Calculated properties

ordered W0.5Mo0.5Te2 (P-6m2), neutral hydrogen in an interstitial position, supercell of 24 atoms / DFT-PBEsol / calculated widest gap near the Fermi level 0.605 eV / calculated gap between filled and empty levels 0.000 eV
HCdOCl (P63mc), substitutional phosphorus on the oxygen site, substitution level 1/8 / DFT (r2SCAN) / calculated widest gap near the Fermi level 1.860 eV / calculated gap between filled and empty levels 0.000 eV
SrTiO3 (P4/mmm), P substituting for O (site 2 of 2), under +1% of biaxial strain in the (001) plane, 1 in 18 / DFT-PBEsol / calculated widest gap near the Fermi level 0.374 eV / calculated gap between filled and empty levels 0.176 eV [measured: SrTiO3 (perovskite): band gap = 3.2 eV (n-type anode, band-gap light photon energy)]
ordered Ge0.9Si0.1 (R3m) / r2SCANh / calculated widest gap near the Fermi level 0.935 eV / calculated gap between filled and empty levels 0.935 eV
Nb17HfN18 (Imm2) / rev-vdW-DF2 / calculated widest gap near the Fermi level 0.337 eV / calculated gap between filled and empty levels 0.000 eV
ordered ZnSe0.5Te0.5 (P-4m2), neutral vacancy on the tellurium sublattice, supercell of 32 atoms / PBE0@PBE / calculated widest gap near the Fermi level 2.776 eV / calculated gap between filled and empty levels 2.776 eV [measured: undoped ZnSe0.5Te0.5 (alloy, F-43m): band gap = 2.3 eV]
SnHf2GeO8 (Cmmm), neutral hydrogen in an interstitial position, supercell of 24 atoms / DFT-PBE / calculated widest gap near the Fermi level 2.257 eV / calculated gap between filled and empty levels 0.000 eV
AlInCu2O4 (C2/m), neutral vacancy on the oxygen sublattice (next to 2 Al, 1 Cu and 1 In), biaxially strained by -0.5% in the (001) plane (ordered-cell indices), supercell of 32 atoms / hybrid DFT (HSE06) / calculated widest gap near the Fermi level 2.830 eV / calculated gap between filled and empty levels 2.830 eV
Y2PF3 (Cmmm), neutral vacancy on the fluorine sublattice (site 1 of 2), supercell of 24 atoms / DFT (r2SCAN) (remark: doubtful: the moment doesn't fit the electron count, so bands are partly filled on this k-mesh) / calculated widest gap near the Fermi level 1.128 eV / calculated gap between filled and empty levels 0.000 eV
monoclinic ZrO2 / HSE06@PBE / calculated widest gap near the Fermi level 5.552 eV / calculated gap between filled and empty levels 5.552 eV [measured: band gap = 5.5 eV]
GaAl5N6 (P31m), substitutional cadmium on the aluminum site (site 2 of 2), 6.67% Cd-doped / hybrid DFT (HSE06) / calculated widest gap near the Fermi level 3.769 eV / calculated gap between filled and empty levels 0.000 eV / largest spin moment on one atom 0.178 μB
Sn3MgO4 (P21/m) / HSE06@PBE / calculated widest gap near the Fermi level 0.954 eV / calculated gap between filled and empty levels 0.954 eV
Bi3SbS3Te3, neutral vacancy on the sulfur sublattice (next to 4 Bi and 2 Sb) in a sheet, supercell of 20 atoms / DFT-PBE / calculated widest gap near the Fermi level 0.586 eV / calculated gap between filled and empty levels 0.586 eV
Pt2SnS6, substitutional arsenic on the sulfur site (next to 1 Pt and 2 Sn) in a sheet, substitution level 1/18 / HSE03 (remark: doubtful) / calculated widest gap near the Fermi level 0.881 eV / calculated gap between filled and empty levels 0.458 eV / net spin moment of the cell 1 μB / largest spin moment on one atom 0.250 μB
BiNaF4 (R-3m), substitutional cadmium on the bismuth site, substitution level 1/4 / DFT-PBE / calculated widest gap near the Fermi level 4.704 eV / calculated gap between filled and empty levels 0.000 eV
NbTaAl2O8 (Pnc2) / hybrid DFT (HSE06) / calculated widest gap near the Fermi level 4.518 eV / calculated gap between filled and empty levels 4.518 eV
SnGeSi6O16 (C2), neutral vacancy on the oxygen sublattice (site 2 of 8), supercell of 24 atoms / DFT (r2SCAN) / calculated widest gap near the Fermi level 4.222 eV / calculated gap between filled and empty levels 4.222 eV
Zr3Ge3N8 (R3) / DFT-PBEsol / calculated widest gap near the Fermi level 2.223 eV / calculated gap between filled and empty levels 2.223 eV
Zn4GeSiO8 (I-4) / GLLB-SC / calculated widest gap near the Fermi level 4.662 eV / calculated gap between filled and empty levels 4.662 eV
SnO2, sheet / DFT-PBE / calculated widest gap near the Fermi level 2.683 eV / calculated gap between filled and empty levels 2.683 eV
MoWSe3Te (P3m1) / DFT-PBE / calculated widest gap near the Fermi level 0.694 eV / calculated gap between filled and empty levels 0.694 eV
SiGe5N8 (Pm) / HSE06@PBE / calculated widest gap near the Fermi level 3.851 eV / calculated gap between filled and empty levels 3.851 eV
paratellurite (TeO2), neutral hydrogen in an interstitial position, supercell of 24 atoms / DFT (r2SCAN) / calculated widest gap near the Fermi level 3.031 eV / calculated gap between filled and empty levels 0.000 eV [measured: TeO2 (P41212): optical gap = 3.69 eV (from a Tauc plot for an indirect gap, at room temperature, by diffuse reflectance, on a powder)]
In2Ga2SSe3 (P3m1), Cd substituting for Ga (next to 1 Ga and 3 Se), 1 in 8 / PBE+D3(BJ) (remark: doubtful: the moment doesn't fit the electron count, so bands are partly filled on this k-mesh) / calculated widest gap near the Fermi level 0.472 eV / calculated gap between filled and empty levels 0.000 eV